First-principles data

## VAu (Pmma), on the lattice of VPt
r2SCAN meta-GGA results
remark: without LO-TO splitting
highest phonon wavenumber at q = 0 (without LO–TO splitting): 295 1/cm

## InGaB2P3Sb (Cm)
MACE-MPA-0 (machine-learned potential) results
remark: doubtful: it relaxed to a cell whose proportions differ from the given one's by over 8%; without LO-TO splitting
highest phonon wavenumber at q = 0 (without LO–TO splitting): 492 1/cm

## CaCoMnGe₂ (I4̄m2, #119), +1.5% biaxial strain in the (001) plane
r2SCAN meta-GGA results
remark: without LO-TO splitting
highest phonon wavenumber at q = 0 (without LO–TO splitting): 254 1/cm

## NbTaSi2C4 (P3m1), -2.4% uniaxial strain along [11-20], other dimensions held
GGA-PBEsol results
remark: without LO-TO splitting
highest phonon wavenumber at q = 0 (without LO–TO splitting): 747 1/cm

## ordered CuAlSe₀.₅S₀.₅Te (C2, #5), +1.5% uniaxial strain along [010]
r2SCAN meta-GGA results
remark: without LO-TO splitting
highest phonon wavenumber at q = 0 (without LO–TO splitting): 381 1/cm

## KAuF₄ (I4/mcm, #140)
HSE06 hybrid DFT results
remark: without LO-TO splitting
highest phonon wavenumber at q = 0 (without LO–TO splitting): 597 1/cm

## MgY₂Rh₂ (Immm, #71), at 3 GPa
MACE-MPA-0 (machine-learned potential) results
remark: without LO-TO splitting
highest phonon wavenumber at q = 0 (without LO–TO splitting): 314 1/cm

## AlN (Fm-3m), -3% biaxial strain in the (110) plane, other dimensions held
GGA-PBEsol results
remark: without LO-TO splitting
highest phonon wavenumber at q = 0 (without LO–TO splitting): 587 1/cm
expt.: AlN (F-43m): highest zone-centre phonon 646 cm⁻¹ (film, infrared spectroscopic ellipsometry)

## Ti₂W₃C₅ (Amm2, #38)
GGA-PBEsol results
remark: without LO-TO splitting
highest phonon wavenumber at q = 0 (without LO–TO splitting): 665 1/cm

## KLaTi₂O₆ (C2/m, #12), +2% uniaxial strain along [010], other dimensions held
r2SCAN meta-GGA results
remark: without LO-TO splitting
highest phonon wavenumber at q = 0 (without LO–TO splitting): 830 1/cm

## B2 CsBr
GGA-PBEsol results
remark: without LO-TO splitting
highest phonon wavenumber at q = 0 (without LO–TO splitting): 69 1/cm
expt.: highest zone-centre phonon 76.39 cm⁻¹ (measured phonon dispersion)

## Cs₂K₃LiF₆ (C2, #5)
PET-MAD-S 1.6 (machine-learned potential) results
remark: without LO-TO splitting
highest phonon wavenumber at q = 0 (without LO–TO splitting): 394 1/cm

## YB₂ (I4/mmm, #139)
GGA-PBEsol results
remark: without LO-TO splitting
highest phonon wavenumber at q = 0 (without LO–TO splitting): 1071 1/cm

## ordered Cd₀.₂₅Zn₀.₇₅S₀.₅Se₀.₅ (Amm2, #38)
PET-OMat-S (machine-learned potential) results
remark: without LO-TO splitting
highest phonon wavenumber at q = 0 (without LO–TO splitting): 285 1/cm

## Zr₅Ni₃ (P4/mmm, #123)
PET-OMat-S (machine-learned potential) results
remark: without LO-TO splitting
highest phonon wavenumber at q = 0 (without LO–TO splitting): 208 1/cm

## TiCoGe (P6₃/mmc, #194)
BEEF-vdW results
remark: without LO-TO splitting
highest phonon wavenumber at q = 0 (without LO–TO splitting): 339 1/cm

## ScPtCu (I4mm)
GGA-PBEsol results
remark: without LO-TO splitting
highest phonon wavenumber at q = 0 (without LO–TO splitting): 260 1/cm

## Li₂InScSe₃S (P1, #1)
r2SCAN meta-GGA results
remark: without LO-TO splitting
highest phonon wavenumber at q = 0 (without LO–TO splitting): 345 1/cm

## TiHfCAs (P-6m2)
GGA-PBEsol results
remark: without LO-TO splitting
highest phonon wavenumber at q = 0 (without LO–TO splitting): 567 1/cm

## Ta₈Al (I4/mmm, #139), +0.5% biaxial strain in the (001) plane
EAM (force field) results
remark: without LO-TO splitting
highest phonon wavenumber at q = 0 (without LO–TO splitting): 243 1/cm

## Si (Ia3̄, #206), +3% uniaxial strain along [001], other dimensions held
GFN1-xTB (tight binding) results
remark: without LO-TO splitting
highest phonon wavenumber at q = 0 (without LO–TO splitting): 364 1/cm
expt.: unstrained Si (diamond cubic, Fd-3m): highest zone-centre phonon 520 cm⁻¹ (single crystal, micro-Raman)

## Y₂Co₃Al (R3̄m, #166)
HSE06 hybrid DFT results
remark: without LO-TO splitting
highest phonon wavenumber at q = 0 (without LO–TO splitting): 379 1/cm

## SnH₃Cl (Cmc2₁, #36), at 4 GPa
vdW-DF-cx results
remark: without LO-TO splitting
highest phonon wavenumber at q = 0 (without LO–TO splitting): 1981 1/cm

## ScZrTi2Sb2 (I4mm)
GGA-PBEsol results
remark: without LO-TO splitting
highest phonon wavenumber at q = 0 (without LO–TO splitting): 295 1/cm

## 2H-CuAlO₂, +0.8% biaxial strain in the (10-10) plane
HSEsol results
remark: without LO-TO splitting
highest phonon wavenumber at q = 0 (without LO–TO splitting): 875 1/cm
expt.: unstrained CuAlO2 (rhombohedral delafossite, R-3m): highest zone-centre phonon 767.2 cm⁻¹ (Raman spectroscopy)

## Au2GaAlSe4 (I-42m)
optPBE-vdW results
remark: without LO-TO splitting
highest phonon wavenumber at q = 0 (without LO–TO splitting): 330 1/cm

## Si3C (P-3m1)
MEAM (force field) results
remark: without LO-TO splitting
highest phonon wavenumber at q = 0 (without LO–TO splitting): 799 1/cm

## Ba2MnZn2P2O2 (I4/mmm), on the lattice of Ba2MnZn2As2O2
PET-OMat-S (machine-learned potential) results
remark: without LO-TO splitting
highest phonon wavenumber at q = 0 (without LO–TO splitting): 407 1/cm

## BaAl₂Si₂O₈ (P3̄, #147)
r2SCAN meta-GGA results
remark: without LO-TO splitting
highest phonon wavenumber at q = 0 (without LO–TO splitting): 1181 1/cm

## Sc2SiTe (R-3m), +2% biaxial strain in the (10-10) plane
HSE06 hybrid DFT results
remark: without LO-TO splitting
highest phonon wavenumber at q = 0 (without LO–TO splitting): 316 1/cm

## TaVIr₆Al₄ (I4/mmm, #139), +2.4% uniaxial strain along [001], other dimensions held
SevenNet-0 (machine-learned potential) results
remark: without LO-TO splitting
highest phonon wavenumber at q = 0 (without LO–TO splitting): 349 1/cm

## Cu₂Bi₂O₂SSe (P4mm, #99)
rVV10 results
remark: without LO-TO splitting
highest phonon wavenumber at q = 0 (without LO–TO splitting): 409 1/cm